Simulation summary

HSE06 run on SnBr2 in P63/m finished: volume = 36.2 Å³ per atom
r2SCAN+SOC run on tetragonal Pt₅YAs in No. 123, point defect Si_As, 1 in 4 finished: density of states within about 0.4 eV of the Fermi level = 0.222 states/eV per atom
vdW-DF-cx run on tetragonal TlKTe₂ in No. 140 finished: bulk modulus = 21 GPa
HSE06 run on (110) orthorhombic platinum monogermanide surface, 7.8 Å film finished: calculated band gap = 0.00 eV [expt.: bulk PtGe (Pnma): band gap 0 eV (a metal, no gap)]
PBEsol run on Co2Al5 in R-3m, (11-20) surface, 5.5 Å film finished: density of states within about 0.2 eV of the Fermi level = 0.772 states/eV per atom, spin polarisation near the Fermi level = -32.21 %, largest spin moment on one atom = 1.056 μB
MACE-MPA-0 (machine-learned potential) run on orthorhombic CuAgBaS₂ in No. 67 finished: elastic Debye temperature = 186.0 K
HSE06 run on (100) orthorhombic In₃Zr₂Sc surface in No. 65, 8.8 Å film (remark: doubtful: it includes the strain energy of another functional's geometry) finished: surface energy = 1.26 J/m²
HSE06 run on orthorhombic AlIn₃N₄ in No. 38, point defect Va_N (q = 0) (next to 2 Al and 2 In), 32-atom cell finished: calculated widest gap near the Fermi level = 1.511 eV, calculated gap between filled and empty levels = 0.000 eV
r2SCAN run on trigonal Pd₂PtTe₆ in No. 164, point defect Oᵢ (q = 0), 36-atom cell, from the pure elements finished: formation energy = -0.16 eV
HSE06 run on Ge3Sb2Se2Te4 in Cm, neutral Te-on-Ge antisite (site 2 of 3), 33-atom cell, from the pure elements (remark: doubtful: it includes the strain energy of another functional's geometry) finished: formation energy = 0.87 eV
PBEsol run on trigonal GeSi₃C₃Sn in No. 156 finished: formation energy = 0.38 eV per atom
HSE06 run on tetragonal Cu₂Sr₂SSeF₂ in No. 99, point defect Zn_Cu, 1 in 8 (remark: doubtful: it includes the strain energy of another functional's geometry) finished: substitution energy = 1.62 eV
r2SCAN run on tetragonal AlNi₁₂As₃ in No. 123 finished: density of states within about 0.4 eV of the Fermi level = 0.744 states/eV per atom
MS2 run on MgCdS2 in Pmmn, (010) surface, 10.6 Å film finished: ionization potential = 5.53 eV
SCAN run on trigonal Al₃Pt₂ in No. 164, point defect Ga_Al (6-fold site), 1 in 27 (remark: doubtful: it includes the strain energy of another functional's geometry) finished: substitution energy = 1.05 eV
HSE06 run on AlZrMg, thin film exposing the (101̄0) face, about 14 Å thick (on the ordered crystal's own axes), with In for the outermost Al (remark: doubtful: the average over energy may be far from the value at the Fermi level itself, and can even change the other way) finished: density of states within about 0.2 eV of the Fermi level = 0.581 states/eV per atom